Simulation summary

formula; symmetry; functional; remark; volume per atom [A^3/atom]; experiment
monoclinic Nb3TaW8; No. 8; PBEsol; -; 16.2; -
tetragonal Ag2CuMg; No. 119; r²SCAN+rVV10; -; 15.7; -
trigonal Co2MoRh; No. 156; SevenNet-l3i5 (machine-learned potential); -; 13.1; -
orthorhombic BrCa2Cl4Cs4I3; No. 38; HSE06; -; 41.2; -
rhombohedral caesium hexafluorobromate (CsBrF6); No. 166; r2SCAN; -; 18.3; CsBrF6 (R-3): volume 17.48 Å³/atom (diffraction)
Y8O3N; C222; r2SCAN; -; 20.3; -
monoclinic GaIn2Se2Te; No. 8; PET-OMat-S+D3(BJ) (machine-learned potential); -; 29.6; -
monoclinic AgBi2Cu3O6; No. 14; SevenNet-0 (machine-learned potential); -; 14.2; -
tetragonal Ir4Pd5; No. 139; r2SCAN; -; 14.5; -
GdAu2In; Fm-3m; PBEsol; -; 20.8; volume 20.89 Å³/atom (diffraction)
trigonal GaInSb2; No. 156; PBEsol; -; 31.6; -
orthorhombic AgGaSeTe; No. 24; r2SCAN; -; 27.6; -
orthorhombic GaY9Zn2; No. 65; PET-MAD-S 1.6 (machine-learned potential); -; 28.2; -
V12MoWMn2; I4/mmm; PET-OMat-S (machine-learned potential); -; 13.3; -
Hg2Tl4SeO; P2/m; r2SCAN; doubtful: it relaxed to a cell whose proportions differ from the given one's by over 8%; 30.1; -
tetragonal Co4Ti5W; No. 123; PET-OMat-S (machine-learned potential); -; 13.8; -
orthorhombic Co2Sn3V; No. 65; r2SCAN; -; 18.8; -
trigonal CCrNW; No. 156; PBEsol; -; 9.1; -
hexagonal C2Fe3Ho; No. 191; r2SCAN; doubtful; 10.3; -
monoclinic S4Se6Sn3Ti2; No. 8; vdW-DF-cx; -; 23.7; -
monoclinic LuNaSSe; No. 10; HSE06; -; 23.4; -
CaAgGe2; P21/m; PET-OMat-S (machine-learned potential); -; 21.9; -
tetragonal CoFe8; No. 139; PBEsol; -; 10.9; -
Ag8InGaSn2Sb4; Fmm2; PBEsol; -; 20.8; -